First-principles data

crystal	space group	case	experimental value	method	remark	result
Ru₂TaY	Fm3̄m	(331) slab	-	r2SCAN meta-GGA	-	work function 3.4 eV
Zn2VN3	Cmc21	-	-	r2SCAN meta-GGA	-	net magnetic moment 0.0 μB per atom
Sn₅Se₄	P2₁/c	compare: mixture	-	DFT-LDA	-	volume in LDA 26.80 Å³ per atom; formation energy in LDA -0.289 eV per atom
Zn₃Pd₂Ba	Cmcm	(110) slab	-	r2SCAN meta-GGA	on the Ba side of (110), with the saddle 0.74 eV below the gas	barrier to splitting gaseous H2S in r2SCAN 0.00 eV
Sc₃BO₆	Pnma	-	-	r²SCAN+rVV10	-	formation energy -3.6 eV per atom
SnHgCuAgTe₄	I4̄	-	-	HSE06+D3	-	theoretical least direct gap 0.43 eV; theoretical band gap with spin-orbit coupling 0.19 eV; density 6.84 g/cm³; energy above competing phases 25 meV/atom
Ga₃CoSc₃	C2/m	-	-	r2SCAN meta-GGA	-	bulk modulus 88 GPa
K2TeO3	P-3	-	-	HSE06 hybrid DFT	-	theoretical least direct gap 4.98 eV; theoretical band gap with spin-orbit coupling 4.75 eV
Bi2Te3-type indium(III) telluride	R3̄m	-	In2Te3 (F-43m): volume 35.18 Å³/atom (diffraction)	rev-vdW-DF2	-	volume 31 Å³ per atom
Th4Ru7Sb6	Im-3m	-	-	r²SCAN+rVV10	-	bulk modulus 157 GPa
ordered Hg₀.₂Cd₀.₈S	R3m	-	-	HSE06 hybrid DFT	-	theoretical least direct gap 1.52 eV; theoretical band gap with spin-orbit coupling 1.50 eV
ordered VW₀.₅Mo₀.₅	Fm3̄m	-	-	r2SCAN meta-GGA	-	formation energy -0.1 eV per atom
HgBaS₂	Pmc2₁	-	-	HSE06 hybrid DFT	-	theoretical least direct gap 2.03 eV
NiGeTeO6	P-31c	-	-	r²SCAN+U	-	net magnetic moment 0.0 μB per atom
Zr₂Na₅F₁₃	C2/m	-	-	r²SCAN+rVV10	-	elongation of the equilibrium shape 1.06; flatness of the equilibrium shape 1.22; share of the equilibrium shape on its main form of face 23 %; mean surface energy of the equilibrium shape 0.555 J/m²; formation energy of a 5 nm particle -3.555 eV per atom; sphericity of the equilibrium shape 0.93
TiVI6	R3	(0001) surface	-	r2SCAN meta-GGA	-	surface energy 0.0 J/m²
Zr₄MgN₃	P6₃/mmc	NSP calculation	-	r2SCAN meta-GGA	-	theoretical band gap 0.0 eV
Hf₂Ba₃Se₇	I4/mmm	(110) slab	-	r2SCAN meta-GGA	-	surface energy 0.5 J/m²
MgCa₃O₄	Cmmm	point defect Teᵢ	-	r²SCAN, against HSE06's band edges	-	defect's donor level, below the conduction-band bottom 3.32 eV; defect's acceptor level, above the valence-band top 4.47 eV; defect's deepest level, from the nearer band edge 2.29 eV
MgAg₂SiS₄	Pc	carriers: holes	-	HSE06 hybrid DFT	-	hole mass in HSE06, in the lightest direction 1.17 mₑ; hole mass in HSE06, in the heaviest direction 2.26 mₑ; assured density-of-states mass of the holes in HSE06 1.28 mₑ; complexity factor of the holes in HSE06 0.8; assured complexity factor of the holes in HSE06 0.8; least vertical distance from the holes' band to the next, near its edge, in HSE06 0.02 eV
In₃Hg₂Ag₃Te₈	P4̄	-	-	r²SCAN+rVV10	-	density 6.41 g/cm³; energy above competing phases 22 meV/atom; cohesive energy 2.70 eV/atom
In₂Eu₄N	I4₁/amd	-	-	r2SCAN meta-GGA	-	shear modulus 29 GPa; Young's modulus 70 GPa
MgLa₃N	Pm3̄m	(100) slab	-	r²SCAN+rVV10	-	surface energy 0.9 J/m²
Th2Zn17	R-3m	(0001) surface	-	RPBE	-	adsorption energy of N by RPBE -1.16 eV
SnHf₃N₂	P6₃/mmc	(0001) slab	-	RPBE	on the Hf side of (0001), next to Hf	barrier to splitting adsorbed N2 in RPBE 0.49 eV; energy of N2's fragments side by side in RPBE -5.58 eV
V₅Ge₄	P2₁2₁2₁	-	-	r2SCAN meta-GGA	-	volume 15 Å³ per atom
ordered CdTe₀.₇₅S₀.₂₅	P4̄m2	-	-	r²SCAN+rVV10	-	shear modulus 14 GPa; Young's modulus 38 GPa
MgPt₇S₈O₃₂	P1̄	-	-	r2SCAN meta-GGA	-	density 5.15 g/cm³; energy above competing phases 44 meV/atom; cohesive energy 4.34 eV/atom
Cu6Zn3Ga	P21/m	-	-	r2SCAN meta-GGA	-	surface energy of the lowest termination of the easiest face 1.17 J/m²; work function of the lowest termination of the easiest face 4.57 eV
Hf₃AuCa₂₄O₃₂	P4/mmm	-	-	HSE06 hybrid DFT	-	theoretical band gap 2.2 eV
Pd48CuP15	Cm	no spin	-	r2SCAN meta-GGA	-	volume 15 Å³ per atom
SnZn₂S₄	I4̄	-	-	r2SCAN meta-GGA	-	net magnetic moment 0.0 μB per atom